Simulation summary

compound & space group & theory & result & measured \\
\hline
FePt2Hg & P4/mmm, tetragonal & PET-OMat-S (machine-learned potential) & Hill-averaged shear modulus GH 38.92 GPa; Young's modulus (Voigt–Reuss–Hill average) 107.2 GPa; elastic stiffness constant C11 217.4 GPa; elastic stiffness constant C12 92.66 GPa; elastic stiffness constant C13 126.2 GPa; elastic stiffness constant C33 189.1 GPa & - \\
alpha-SnS & Pnma & r²SCAN+rVV10 & computed E_gap 0.99 eV & band gap = 1.05 eV (alpha-SnS, orthorhombic Pnma) \\